Computed values

Compound; Symmetry; Case; Functional; Remark; Result; experiment
AgInZn; P3m1, trigonal; -; HSE06; -; density of states within about 0.4 eV of the Fermi level 0.305 states/eV per atom; -
CoPdZn₆; P4/mmm, tetragonal; -; r2SCAN; -; density of states within about 0.4 eV of the Fermi level 0.478 states/eV per atom; -
MoP₃TaW; R3, rhombohedral; Cr_W, substitution level 1/4; r2SCAN; -; density of states within about 0.4 eV of the Fermi level 0.461 states/eV per atom; -
W3Ag; Pm-3m; -; PBEsol; -; density of states within about 0.4 eV of the Fermi level 0.583 states/eV per atom; -
MoTe₈Ti₂W; P-6m2, hexagonal; neutral Te_W, 48-site supercell; LDA; -; density of states within about 0.4 eV of the Fermi level 0.523 states/eV per atom; -
Ba2Sr6Au; Fm-3m; -; r2SCAN; -; density of states within about 0.4 eV of the Fermi level 1.141 states/eV per atom; -
Fe₃Ga; I4/mmm, tetragonal; -; r2SCAN; doubtful: it relaxed to a cell whose proportions differ from the given one's by over 8%; "density of states within about 0.4 eV of the Fermi level 0.563 states/eV per atom; spin polarisation near the Fermi level -38.36 %; largest spin moment on one atom 2.649 μB"; Fe3Ga (Fm-3m): ordered moment 2.5 μB (for Fe)
MgZr3Pt2PdIn2; Cm; -; PBEsol; -; density of states within about 0.4 eV of the Fermi level 0.518 states/eV per atom; -
Ni7Sn8; P2/m; neutral Ni vacancy (site 1 of 5), 30-atom cell; HSE06; -; density of states within about 0.4 eV of the Fermi level 0.302 states/eV per atom; -
Y3Co2Al9; C2/m; neutral Co-on-Y antisite (17-fold site), 28-atom cell; LDA; -; density of states within about 0.4 eV of the Fermi level 0.584 states/eV per atom; -
ordered TaAs₀.₄P₀.₆; P-6m2, hexagonal; Si_As, substitution level 1/6; r2SCAN; doubtful; density of states within about 0.4 eV of the Fermi level 0.279 states/eV per atom; -
Ge₁₁Sn; C222, orthorhombic; Ga_Sn, substitution level 1/4; PBEsol; -; density of states within about 0.4 eV of the Fermi level 0.110 states/eV per atom; -
MoRu2Ni; P4/mmm; Al substituting for Ni, 1 in 8; HISS; -; density of states within about 0.4 eV of the Fermi level 0.439 states/eV per atom; -
AsIn₂La₅; I4/mcm, tetragonal; -; HSE06; -; density of states within about 0.4 eV of the Fermi level 0.741 states/eV per atom; -
CoEuGe₃; I4mm, tetragonal; Sb_Ge (6-fold site), substitution level 1/15; r2SCAN; -; "density of states within about 0.4 eV of the Fermi level 1.147 states/eV per atom; spin polarisation near the Fermi level 69.19 %; net spin moment of the cell 33.63 μB; largest spin moment on one atom 6.768 μB"; -
In₂La₆O; Fm-3m, cubic; neutral La_In, 36-site supercell; MS1; -; density of states within about 0.4 eV of the Fermi level 1.094 states/eV per atom; -
Cu₂GeS₃; Imm2, orthorhombic; Se_S (next to 3 Cu and 1 Ge), substitution level 1/15; LDA; -; density of states within about 0.4 eV of the Fermi level 0.154 states/eV per atom; -
ordered Zr₀.₇₅Ti₀.₂₅Ni₂; Immm, orthorhombic; -; PBEsol; -; density of states within about 0.4 eV of the Fermi level 0.868 states/eV per atom; -
Mn6CN2; P-31m; -; HSE06; -; "density of states within about 0.4 eV of the Fermi level 0.362 states/eV per atom; spin polarisation near the Fermi level -29.01 %; largest spin moment on one atom 3.085 μB"; -
S₇Ta₂TeW₂; P1, triclinic; neutral V_Ta (4-fold site), 24-site supercell; rVV10; doubtful: it relaxed to a cell whose proportions differ from the given one's by over 8%; density of states within about 0.4 eV of the Fermi level 0.423 states/eV per atom; -
C₅Mo₂Si₂Ti; P3m1, trigonal; In_Si (site 1 of 2), substitution level 1/8; r2SCAN; -; density of states within about 0.4 eV of the Fermi level 0.448 states/eV per atom; -
C₃Ge₇Si₂; Cm, monoclinic; neutral V_C (site 3 of 3), 36-site supercell; LDA; -; density of states within about 0.4 eV of the Fermi level 0.135 states/eV per atom; -
V6Nb; R-3; -; v2-sregTM; -; density of states within about 0.4 eV of the Fermi level 1.546 states/eV per atom; -
HfPd2P2; P-3m1; -; PBEsol; -; density of states within about 0.4 eV of the Fermi level 0.545 states/eV per atom; -
Bi₄In₅Sn₂; P2/m, monoclinic; neutral V_In (site 3 of 3), 33-site supercell; r2SCAN-L; -; density of states within about 0.4 eV of the Fermi level 0.494 states/eV per atom; -
BaCu₂GaSe₄; I-42m, tetragonal; neutral Ga_Cu, 32-site supercell; HSE06; -; density of states within about 0.4 eV of the Fermi level 0.191 states/eV per atom; -
fcc Ag; -; Pb_Ag, substitution level 1/27; PBEsol; doubtful; density of states within about 0.4 eV of the Fermi level 0.282 states/eV per atom; -
Ga₄Zr₅; P6₃/mcm, hexagonal; Ge_Ga (8-fold site), substitution level 1/16; PBEsol; -; density of states within about 0.4 eV of the Fermi level 0.875 states/eV per atom; -
TiTaC; R3m; Sn substituting for Ta (site 1 of 2), 1 in 8; r2SCAN; -; density of states within about 0.4 eV of the Fermi level 0.602 states/eV per atom; -
Al₂CuMo; Cmmm, orthorhombic; neutral V_Al, 32-site supercell; r2SCAN; -; density of states within about 0.4 eV of the Fermi level 0.410 states/eV per atom; -
Au₃In₃PdSn₃; P3m1, trigonal; -; PBEsol; doubtful; density of states within about 0.4 eV of the Fermi level 0.327 states/eV per atom; -
Al₃Pd; Pnma, orthorhombic; neutral V_Al (site 2 of 2), 32-site supercell; r2SCAN; -; density of states within about 0.4 eV of the Fermi level 0.291 states/eV per atom; -